Q: What does MACE-MPA-0 (machine-learned potential) give for CuBr in Fm-3m?
A: The speed of sound (longitudinal, polycrystalline) is 3.177 km/s, the aggregate shear-wave velocity V_S is 1.357 km/s and the θ_D from the mean sound velocity is 168.6 K.
When CuBr (F-43m) is measured, the longitudinal speed of sound is 3.33 km/s (single crystal, low temperature, resonant Brillouin scattering) and the Debye temperature is 207 K (300 K).

Q: What does DFT (PBEsol) give for cubic strontium titanate in #221?
A: The structural energy difference relative to the P63/mmc form is -46.80 meV/atom.

Q: What does DFT (PBEsol) give for tetragonal scandium gallium aluminum nitride ScGaAl2N4 in #111 (at p = 5 GPa)?
A: The calculated minimum direct band gap is 3.530 eV.

Q: What does HSE06@PBE give for Ge3Si3N8 in Cc?
A: The calculated VBM–CBM gap is 4.83 eV.

Task: estimate the DFT (PBEsol) result for Fe3Pt2Co3 in P-4m2 (+1% biaxial strain in the (001) plane).
Answer: magnetic moment per atom 1.75 μB per atom

Q: What does PBE+D3(BJ) give for fluorite calcium fluoride (uniaxially strained by +0.5% along [001])?
A: The strain-induced change in total energy is 0.096 meV/atom and the uniaxial stress (+ tensile, − compressive) is 0.705 GPa.

Q: What does rigid-ion Morse (force field) give for Sr2ZrTiO6 in P4/mcc (+1% biaxial strain in the (001) plane)?
A: The atomic volume is 13.3 Å³/atom.

Task: estimate the DFT (PBEsol) result for cubic Al3BN4 in #215 (remark: doubtful).
Answer: hole conductivity effective mass (directional harmonic mean) 0.768 m_e

Task: estimate the DFT (PBE) result for cubic intermetallic LuGa3 in #221 (uniaxially strained by +1.5% along [111]).
Answer: calculated VBM–CBM gap 0.00 eV
As measured, unstrained LuGa3 (Pm-3m) has a band gap of 0 eV (a metal, no gap).

Task: estimate the DFT (PBE) result for tetragonal indium gallium phosphide InGaP2 in #115 (at the lattice parameters of InGaAs2).
Answer: modulus of rigidity (Hill average) 32.22 GPa, polycrystalline Young's modulus (Hill) 71.87 GPa, single-crystal elastic constant C11 78.36 GPa, single-crystal elastic constant C12 1.49 GPa, single-crystal elastic constant C13 13.73 GPa and single-crystal elastic constant C33 65.73 GPa

Task: estimate the MACE-MPA-0 (machine-learned potential) result for cubic intermetallic NiSc in #221 (+3% (001) biaxial strain, out-of-plane dimension fixed).
Answer: strain-induced change in total energy 21.76 meV/atom and mean biaxial stress (tension positive) 6.797 GPa

Task: estimate the PBE0 result for trigonal Ge7Si in #156 (biaxially strained by -0.5% in the (0001) plane).
Answer: calculated VBM–CBM gap 1.20 eV

Task: estimate the DFT-LDA result for tetragonal PZT 50/50 (Pb2ZrTiO6) in #99 (biaxially strained by -2.4% in the (001) plane).
Answer: atomic volume 13.0 Å³/atom

Task: estimate the r2SCAN+D3(BJ) result for monoclinic Sb4S3Se3 in #11.
Answer: atomic volume 26.1 Å³/atom

Q: What does vdW-DF-C09 give for cubic intermetallic Mo3Co in #223?
A: The near-Fermi-level density of states (DOS, window half-width ≈ 0.2 eV) is 1.252 states/eV per atom, the spin polarization P close to the Fermi level is -19.93 % and the largest local magnetic moment (spin contribution) is 0.754 μ_B.

Task: estimate the TPSS result for antiperovskite AlCo3C (at the lattice parameters of MgCo3C).
Answer: largest local magnetic moment (spin contribution) 0.630 μ_B